{"formula": "Zn4SSe2Te", "sg": "P3m1", "case": "+2.4% (0001) biaxial strain, out-of-plane dimension fixed", "xc": "GW (G0W0@PBE)", "calculated VBM–CBM gap [eV]": 1.13}
{"formula": "Sr2Ca2Mn2O7", "sg": "P2_1/c", "xc": "r²SCAN", "largest local magnetic moment (spin contribution) [μ_B]": 3.650}
{"formula": "SnSi3Ge4", "sg": "P-43m", "xc": "GFN1-xTB (tight binding)", "atomic volume [A^3/atom]": 24.1}
{"formula": "HfPtSe2Te2", "sg": "P3m1", "xc": "r²SCAN+rVV10", "remark": "doubtful: the gap is so narrow that the bands may be crossed or inverted", "calculated VBM–CBM gap [eV]": 0.09}
{"formula": "Sc2AlP3", "sg": "P-6m2", "case": "at 2.5 GPa", "xc": "r²SCAN", "a-axis length [Å]": 3.650, "lattice constant c [Å]": 9.309, "density [g/cm³]": 3.244, "mean NN distance [Å]": 2.603, "minimum first-shell coordination distance d_min of Al [Å]": 2.566, "longest Al–neighbour distance in the first coordination sphere [Å]": 2.566}
{"formula": "WMoS4", "sg": "R3m", "case": "+1.5% uniaxial strain along [1-100]", "xc": "GFN1-xTB (tight binding)", "remark": "doubtful: it relaxed to a cell whose proportions differ from the given one's by over 8%", "strain energy per atom [meV per atom]": 1.911, "applied uniaxial stress (σ > 0 for tension) [GPa]": 2.374}
{"formula": "Sc2AgGeN4", "sg": "P-6m2", "case": "sheared by +2.25% between the [0001] and [11-20] axes", "xc": "PBE", "strain energy per atom [meV per atom]": 1.341, "shear stress component [GPa]": 1.419}
{"formula": "fcc palladium", "xc": "PBEsol", "elastic tensor component C44 [GPa]": 75.98, "Poisson's ratio (Hill)": 0.380, "vL (polycrystal) [km s⁻¹]": 4.752, "transverse wave speed cT in a polycrystalline solid [km s⁻¹]": 2.090, "ΘD (elastic) [K]": 287.8, "experiment": "C44 72 GPa (cubic, single crystal, 298 K, adiabatic), Poisson's ratio 0.39 (fcc), longitudinal speed of sound 4540 m/s (fcc, 293 K), transverse speed of sound 1900 m/s (fcc), Debye temperature 275 K (from elastic constants, elastic constants extrapolated to 0 K)"}